With HSE06@PBE, we obtain for Cs2PtI6 in Fm-3m a theoretical band gap of 1.27 eV. As measured, it has an optical gap of 1.3 eV (powder, UV-vis-NIR with integrating sphere).

With DFT-PBEsol, we obtain for Cu₃In₂Sb in #123 a formation energy of 0.18 eV/atom.

With rVV10, we obtain for C4H6Cl10Ge4 in P-1 (-1% uniaxial strain along [010]) a volume of 18.9 Å³/atom.

Calculations on Nb₇Sn in #139 (biaxial ε∥ = +2.4%, (110) plane) with DFT-PBEsol yield a volume of 18.3 Å³/atom.

Calculations on GeSnC in Imma with PET-OMat-S (machine-learned potential) yield an energy relative to the I41md order of -163.2 meV/atom.

Calculations on Ba₂InMg₆ in #164 with PET-OMat-S (machine-learned potential) yield an elastic constant C11 of 34.37 GPa, an elastic constant C12 of 20.35 GPa, an elastic constant C13 of 18.45 GPa, an elastic constant C33 of 35.25 GPa and an elastic constant C44 of 8.57 GPa.

With DFT-PBEsol, we obtain for Al₄AsN₂Sb in #156 a lattice constant a of 3.168 Å, a lattice constant c of 14.59 Å, a density of 4.355 g/cm³, a mean distance to the nearest neighbour of 2.161 Å, a shortest distance from N to its first shell of neighbours of 1.896 Å and a longest distance from N to its first shell of neighbours of 1.974 Å.

With DFT-r2SCAN, we obtain for PdPtTi₁₀ in #12 a volume of 16.4 Å³/atom.

Calculations on Ba₂NbO₆Tl in #148 with MACE-MPA-0 (machine-learned potential) yield a lowest optical phonon at the zone centre (negative if imaginary) of 14.99 cm⁻¹.

Calculations on CoNiSn in P-62m with r²SCAN+rVV10 yield a theoretical band gap of 0.00 eV.

With DFT-PBEsol, we obtain for ordered NbW₀.₅Mo₀.₅O₄ in #65 a density of states within about 0.4 eV of the Fermi level of 0.459 states/eV per atom, a spin polarisation near the Fermi level of -1.95 % and a largest spin moment on one atom of 0.362 μB.

With r²SCAN+SOC, we obtain for Ni₆SnSr₂ in #12 (-0.5% uniaxial strain parallel to [100]) a density of states within about 0.2 eV of the Fermi level of 0.848 states/eV per atom.

Calculations on C₆H₄BrNO₃ in #14 with r²SCAN+D3(BJ) yield a volume of 11.8 Å³/atom. In the lab, C6H4BrNO3 (P21/c) shows a volume of 12.58 Å³/atom (293 K, diffraction).

Calculations on Co₄SbSc₅ in #123 with SevenNet-l3i5 (machine-learned potential) yield an elastic constant C44 of 11.59 GPa, a Poisson's ratio (Hill average) of 0.412, a longitudinal speed of sound in a polycrystal of 4.788 km/s, a transverse speed of sound in a polycrystal of 1.851 km/s and an elastic Debye temperature of 242.8 K.

Calculations on ordered Ga₁.₅Al₀.₅O₃ in #36 with DFT-PBEsol yield a volume of 10.4 Å³/atom.

With DFT-HSE06, we obtain for Cs2PbO2 in P-1 a theoretical smallest direct gap of 2.701 eV.